First-principles data

## cubic KBaP in F-43m, no. 216
LDA results
lowest optical-branch frequency at the BZ center (negative for an imaginary mode): 118.1 cm⁻¹
birefringence (ne − no): 0.000

## trigonal Cd3Zn5S6Te2 in P3m1, no. 156, -0.8% equibiaxial strain in (0001)
HSE06 results
calculated electronic band gap: 1.1 eV

## Th3P4-type U3Sb4, +0.8% equibiaxial strain in (111)
PBEsol results
cell volume per atom: 26 Å³/atom
measured: unstrained U3Sb4 (I-43d): volume 27.02 Å³/atom (diffraction)

## tetragonal CSi4 in I4_1/amd, no. 141
PET-MAD-S 1.6 (machine-learned potential) results
elastic stiffness c44: 88.62 GPa
Voigt-Reuss-Hill Poisson ratio ν_VRH: 0.254
estimated Vickers hardness (empirical correlation): 10.44 GPa
longitudinal sound velocity vl (polycrystalline): 8.903 km s⁻¹
transverse wave speed cT in a polycrystalline solid: 5.115 km s⁻¹
Debye temperature derived from elastic moduli: 676.4 K